Comparing methods with experiment: volume

BiAlSeCl4 (I-4). Calculations give 28.34 Å³/atom with r2SCAN+rVV10. In the lab it is 28.73 Å³/atom (diffraction).

C16F8I2 (P21/c). Calculations give 14.78 Å³/atom with rVV10, 15.1 Å³/atom with PET-MAD-S 1.6+D3(BJ) (machine-learned potential), 15.1 Å³/atom with r2SCAN+D3(BJ)-ATM and 14.98 Å³/atom with r2SCAN+D3(BJ). In the lab it is 15.33 Å³/atom (123 K, diffraction).

alpha-GdB3O6. Calculations give 10.15 Å³/atom with PBE, 9.8 Å³/atom with r2SCAN, 10.12 Å³/atom with PET-OMat-S (machine-learned potential), 9.709 Å³/atom with PBEsol, 9.94 Å³/atom with TPSS and 10.15 Å³/atom with PBE+U. Measurements give 9.81 Å³/atom (diffraction).

CeMnSi2 (Cmcm). Calculations give 18.66 Å³/atom with r2SCAN. In the lab it is 18.06 Å³/atom (diffraction).